Simulation summary

tetragonal Ru3IrNi2Al6 in P4mm | rSCAN (remark: doubtful: the average over energy may be far from the value at the Fermi level itself, and can even change the other way) | density of states within about 0.4 eV of the Fermi energy: 0.350 states/eV per atom
PbCdSSe in R3m | rVV10 | computed max. energy gap near EF: 0.959 eV | computed E_gap (HOMO-LUMO): 0.959 eV
monoclinic Pb6S5Se in C2/m, (100) face, 6.4 Å film | LAK | ionization potential (IP): 4.54 eV
rhombohedral Al2O3 (aluminum oxide) in R3m, (11-20) face, 9.0 Å film | r²SCAN | average nearest-neighbour interatomic distance: 1.793 Å | extent of the slab's atomic coordinates along the surface normal: 8.614 Å | minimum interatomic distance: 1.695 Å
Sc2Sb2Se2STe3, free-standing 2D crystal | r²SCAN (remark: doubtful) | ionization potential (IP): 5.56 eV
ramsdellite manganese dioxide | PBEsol (remark: not the ground state) | mean atomic volume: 9.8 Å3/atom [expt.: volume 9.85 Å³/atom (diffraction)]
monoclinic PtIr3Ge2Si2 in Pm | MACE-MPA-0 (machine-learned potential) | Hill shear modulus: 80.46 GPa | Young's modulus (Voigt–Reuss–Hill average): 212.3 GPa | highest zone-center phonon frequency of the computed cell: 376.2 cm-1 | Poisson's ratio (Voigt–Reuss–Hill average): 0.319 | polycrystalline longitudinal sound velocity: 4.801 km/s | transverse elastic wave velocity in the polycrystal: 2.474 km/s
Bi2Sb2Se3Te3, neutral Se-on-Sb antisite (3-fold site) in a sheet, 20-atom cell, from the pure elements | PET-MAD-S 1.6+D3(BJ) (machine-learned potential) | formation energy E_f: 1.09 eV
cubic NbO (niobium monoxide) in Pm-3m, Bi-on-Nb substitution, 1 in 12 | PBE (remark: doubtful: it includes the strain energy of another functional's geometry) | energy of substitution: 4.78 eV
trigonal Zn4SO3 in P3m1 | PBE (remark: doubtful: it includes the strain energy of another functional's geometry) | ZnO–ZnS mixing energy (P63mc endmembers as reference): 96.88 meV/atom
orthorhombic CoNiSi2 in Pmn2_1, (010) face, 10.3 Å film | RPBE (remark: doubtful: it includes the strain energy of another functional's geometry) | surface energy γ: 2.47 J m⁻²
monoclinic CuInTe2 (copper indium telluride) in C2/m | PET-OMAD-S (machine-learned potential) | formation energy from the elements: -0.12 eV atom⁻¹ [expt.: CuInTe2 (I-42d): formation enthalpy -107.1 kJ/mol]
monoclinic NbWSe4 in C2/m | PBE | computed bandgap: 0.00 eV
hexagonal NaMo3S3 in P6_3/m, (0001) face, 6.6 Å film | PBE | WF: 4.15 eV
trigonal MnCoNi in P3m1 | MACE-MPA-0 (machine-learned potential) | Hill shear modulus: 81.92 GPa | Young's modulus (Voigt–Reuss–Hill average): 208.1 GPa | c11: 270.5 GPa | c12: 94.09 GPa | c13: 79.04 GPa | c33: 313.9 GPa
cubic barium fluoride in Fm-3m, Pb-on-Ba substitution, 1 in 8 | LAK (remark: doubtful: it includes the strain energy of another functional's geometry) | energy of substitution: 4.59 eV
rhombohedral C (carbon) in R-3m, free-standing 2D crystal, 3 layers | vdW-DF-cx | cleaving energy: 0.84 J m⁻²
Au in Fm-3m, Ni substituting for Au, 1 in 27 | LDA | density of states within about 0.4 eV of the Fermi energy: 0.342 states/eV per atom
monoclinic As2Te3 (arsenic tritelluride) in C2/m, Pb-on-As substitution (next to 6 Te), 1 in 12 | PBE+D3(BJ) | cell length a: 14.15 Å | b: 4.047 Å | cell parameter along the c axis: 9.853 Å | average of the 6 shortest interatomic distances from the doping site: 3.109 Å | relative variation of the volume per atom: 1.441 %
NiAu3 in C2/m | LDA (remark: doubtful: the average over energy may be far from the value at the Fermi level itself, and can even change the other way) | density of states within about 0.4 eV of the Fermi energy: 0.689 states/eV per atom
rhombohedral TiSiC2 in R3m, neutral Ti self-interstitial, 28-atom cell | r²SCAN (remark: doubtful: the moment doesn't fit the electron count, so bands are partly filled on this k-mesh) | total magnetic moment per cell: 1.506 μB | maximum site-projected spin moment: 0.269 μB
Sr3ZrTiRuO9 in P3m1 | HSEsol | maximum site-projected spin moment: 1.151 μB
monoclinic CoAl5 in P2/m, (001) face, 19.4 Å film | PBEsol | density of states within about 0.2 eV of the Fermi energy: 0.496 states/eV per atom
wurtzite AlN in P63mc, (10-10) surface, 8.0 Å film | HSE06@PBE | ionization potential (IP): 6.51 eV [expt.: AlN (P63mc): ionisation energy 9.5 eV (air-exposed epitaxial film, unchanged after sputter and anneal, synchrotron ARUPS)]